Computed values

Compound, Space group, System, Method, Average volume per atom [Å3/atom], lab value
Ag2CdSiTe4, I-42m, -, DFT-PBEsol, 30.6, -
YHf2N3, P-3m1, -, HISS, 12.3, -
MgZn2SeTe2, P3m1, "ε_[0001] = +2.4%, uniaxial", DFT (LDA), 26.7, -
V3W2, I4/mmm, -, r2SCAN-L, 14.4, -
MgSc2Hf, P4/mmm, -, hybrid DFT (HSE06), 23.6, -
beta-Ga2O3, C2/m, -1% biaxial strain in the (001) plane, SevenNet-l3i5 (machine-learned potential), 10.8, "unstrained Ga2O3 (C2/m): volume 10.44 Å³/atom (273 K, diffraction)"
BiInSb2S6, Cm, at 8 GPa, PET-OMat-S+D3(BJ) (machine-learned potential), 20.8, -
LiZn2AlO4, I-42m, -, DFT (r2SCAN), 10.9, -
Zr5Mo, C2/m, (001) in-plane biaxial strain of -1.2%, DFT-PBEsol, 20.6, -
Cu2SnTe3, Imm2, -, DFT (LDA), 27.9, -
SrCaAuSb, F-43m, "ε_[100] = -0.75%, uniaxial", DFT-PBEsol, 27.2, -
LiScAuIn, F-43m, -, DFT (LDA), 17.0, -